DFT results

Q: What does r2SCAN give for LaIrIn3 in I4mm (remark: doubtful: it relaxed to a cell whose proportions differ from the given one's by over 8%; without LO-TO splitting)?
A: The top zone-centre optical mode is 197 1/cm.

Q: What does PBEsol give for CrMoNi8 in P4/m (remark: without LO-TO splitting)?
A: The top zone-centre optical mode is 283 1/cm.

Task: estimate the PET-OMat-S (machine-learned potential) result for epsilon-iron (applied [0001]–[1-100] shear of +1.5%) (remark: without LO-TO splitting).
Answer: top zone-centre optical mode 297 1/cm

Q: What does PET-OMat-S (machine-learned potential) give for Mg2HfRh4In in P4/mmm (remark: without LO-TO splitting)?
A: The top zone-centre optical mode is 298 1/cm.

Q: What does rev-vdW-DF2 give for Ta3W2Nb in P4/mmm (remark: without LO-TO splitting)?
A: The top zone-centre optical mode is 210 1/cm.

Q: What does PET-OMAD-S (machine-learned potential) give for TaNb2Au6In3 in Cmmm (remark: without LO-TO splitting)?
A: The top zone-centre optical mode is 187 1/cm.

Task: estimate the HSE06 result for CrB-type VB in Cmcm (-1.6% uniaxial strain along [010]) (remark: without LO-TO splitting).
Answer: top zone-centre optical mode 792 1/cm

Q: What does GAM give for Cs2Sn2O3 in R-3m (remark: without LO-TO splitting)?
A: The top zone-centre optical mode is 592 1/cm.

Task: estimate the WC result for B1 strontium oxide (remark: without LO-TO splitting).
Answer: top zone-centre optical mode 221 1/cm
Measurements on it find a highest zone-centre phonon of 224.2 cm⁻¹ (TO mode).

Task: estimate the HSE06 result for Y4Ru3Pd in P4/mmm (remark: without LO-TO splitting).
Answer: top zone-centre optical mode 225 1/cm

Task: estimate the PBEsol result for HfTaCoNi in Amm2 (remark: without LO-TO splitting).
Answer: top zone-centre optical mode 251 1/cm

Task: estimate the PBEsol result for Ag2ZnSiS4 in Pmn21 (remark: without LO-TO splitting).
Answer: top zone-centre optical mode 519 1/cm

Q: What does PBEsol give for ZrTiPt2Si2 in P-4m2 (remark: without LO-TO splitting)?
A: The top zone-centre optical mode is 352 1/cm.

Task: estimate the r2SCAN result for CuAl2AsSe2 in I-4m2 (remark: without LO-TO splitting).
Answer: top zone-centre optical mode 406 1/cm

Task: estimate the r2SCAN result for WMoSn in I4/mmm (under biaxial strain of -0.5% in the (001) plane) (remark: without LO-TO splitting).
Answer: top zone-centre optical mode 254 1/cm

Task: estimate the PET-MAD-S 1.6 (machine-learned potential) result for W2ZnSe4 in Fd-3m (remark: without LO-TO splitting).
Answer: top zone-centre optical mode 277 1/cm

Q: What does HSE06 give for Ti4TaCo3 in P4/mmm (+1.6% strain applied along the [110] axis) (remark: without LO-TO splitting)?
A: The top zone-centre optical mode is 326 1/cm.

Task: estimate the MACE-MPA-0+D3(BJ) (machine-learned potential) result for Ga4TeSe2S in Pm (remark: without LO-TO splitting).
Answer: top zone-centre optical mode 298 1/cm

Task: estimate the r2SCAN result for Al2ZnGeO6 in R3 (lattice parameters set to Sc2ZnGeO6 values) (remark: without LO-TO splitting).
Answer: top zone-centre optical mode 600 1/cm

Task: estimate the PBEsol result for Na2CdCl4 in Cmmm (remark: without LO-TO splitting).
Answer: top zone-centre optical mode 216 1/cm

Task: estimate the HSE06 result for Ca2RhCuGa in Imm2 (under 0.5 GPa pressure) (remark: without LO-TO splitting).
Answer: top zone-centre optical mode 234 1/cm

Q: What does PBEsol give for Ta2TiSi3C6 in P3m1 (remark: without LO-TO splitting)?
A: The top zone-centre optical mode is 769 1/cm.

Q: What does r2SCAN+D3(BJ) give for BTe in R-3m (remark: without LO-TO splitting)?
A: The top zone-centre optical mode is 999 1/cm.

Task: estimate the PET-OMAD-S (machine-learned potential) result for Mo2TaNbC4 in Pmmm (remark: without LO-TO splitting).
Answer: top zone-centre optical mode 692 1/cm

Task: estimate the HSE06 result for ZrV3C4 in Pmm2 (lattice parameters set to TiV3C4 values) (remark: without LO-TO splitting).
Answer: top zone-centre optical mode 785 1/cm

Task: estimate the HSE06 result for HfTiMnPt in P4mm (remark: without LO-TO splitting).
Answer: top zone-centre optical mode 333 1/cm

Q: What does r2SCAN give for lithium bromide in P42/mnm (remark: without LO-TO splitting)?
A: The top zone-centre optical mode is 367 1/cm.
Experimentally, LiBr (Fm-3m) has a highest zone-centre phonon of 171 cm⁻¹ (film, 295 K, far-infrared transmission minimum).

Q: What does PBEsol give for Ti2Al3 in C2/m (remark: without LO-TO splitting)?
A: The top zone-centre optical mode is 340 1/cm.

Task: estimate the HSE06 result for Na2AgCl3 in Immm (under biaxial strain of -1% in the (001) plane) (remark: without LO-TO splitting).
Answer: top zone-centre optical mode 191 1/cm

Q: What does HISS give for Ba4La2AlInO2 in I4/mmm (remark: without LO-TO splitting)?
A: The top zone-centre optical mode is 326 1/cm.

Task: estimate the r2SCAN result for BaMgAl in I4/mmm (under uniaxial strain of +2% in the [110] direction, other dimensions fixed) (remark: without LO-TO splitting).
Answer: top zone-centre optical mode 284 1/cm

Task: estimate the HSE06 result for ZrPd in P4/nmm (lattice parameters set to TaPd values) (remark: without LO-TO splitting).
Answer: top zone-centre optical mode 258 1/cm